First-principles data

At the r²SCAN+rVV10 level, Al2 C6 Ta7 Ti1 in P3m1 (-0.5% equibiaxial strain in (0001)) shows a computed band gap of 0.00 eV. At the PBEsol level, Al1 Ga5 Sb6 in P3m1 shows a lattice constant a of 4.330 Å, a lattice constant c of 21.17 Å, a density of 5.345 g/cm³ and a mean distance to the nearest neighbour of 2.646 Å. According to SevenNet-l3i5+D3(BJ) (machine-learned potential), Br2 Lu1 O2 Sc1 in P4mm (-1.2% equibiaxial strain in (001)) has a lowest optical phonon at the zone centre (negative if imaginary) of 51.53 cm⁻¹. According to PET-OMAD-S (machine-learned potential), CaHfCd2Sn4 in P4/mmm has a formation energy of -0.30 eV per atom. At the PET-OMat-S (machine-learned potential) level, KMnBi in P4/nmm shows a shear modulus (Hill average) of 11.30 GPa, a Young's modulus (Hill average) of 28.26 GPa, a Poisson's ratio (Hill average) of 0.251, a longitudinal speed of sound in a polycrystal of 2.579 km/s, a transverse speed of sound in a polycrystal of 1.488 km/s and an elastic Debye temperature of 153.5 K. At the r²SCAN+rVV10 level, 1T-TiSe₂ (external pressure of 4.5 GPa) shows a volume of 20.1 Å³ per atom. Experiment gives TiSe2 (P-3m1) at ambient pressure a volume of 21.80 Å³/atom (diffraction). According to GW (G0W0@PBE), Cs2 I6 Pb1 Sn1 in P4/m has a computed band gap of 1.60 eV. In experiments on CsPb0.5Sn0.5I3 (alloy, Pnma), the band gap is 1.34 eV (film, optical absorption). At the PBEsol level, anatase TiO2 in I41/amd (-1.5% biaxial strain in the (100) plane) shows a hole mass (harmonic mean over directions) of 1.392 m_e, an energy relative to the unstrained cell of 5.128 meV/atom and a mean in-plane stress, positive in tension of -4.905 GPa. In the lab, unstrained TiO2 (anatase, I41/amd) shows a hole mass of 0.8 m_e (298 K). At the MS2 level, HfZr2SiO8 in C2/m (-1% uniaxial strain along [100]) shows a volume of 11.3 Å³ per atom. At the HSE06 level, Lu1 O3 Y1 in P3m1 (+3.6% equibiaxial strain in (0001)) shows a computed smallest direct gap of 5.665 eV. According to PBE, InGaAlSb3 in P3m1 (+1% biaxial strain in the (0001) plane) has a volume of 32.7 Å³ per atom. According to LDA, Ag1 As1 Cl1 Ni1 in R3m has a computed band gap of 0.00 eV. At the SevenNet-0 (machine-learned potential) level, Hg1 Pb1 Se1 Te1 in R3m shows a volume of 38.7 Å³ per atom. According to SCAN, Br1 Cs1 Ge1 I2 in P4/mmm has a formation energy of -1.14 eV per atom. According to PBEsol, Ga1 In1 O3 in R3c (+5.4% [1-100]/[11-20] shear strain) has a mean distance to the nearest neighbour of 1.972 Å, a shortest distance from Ga to its first shell of neighbours of 1.921 Å and a longest distance from Ga to its first shell of neighbours of 2.157 Å. According to HSE06@PBE, Al1 Ga3 O6 in Cm (-0.75% strain applied along the [001] axis) has a computed band gap of 4.23 eV. When Al0.5Ga1.5O3 (alloy, monoclinic beta, C2/m) is measured, the band gap is 5.15 eV (film, XPS energy loss onset).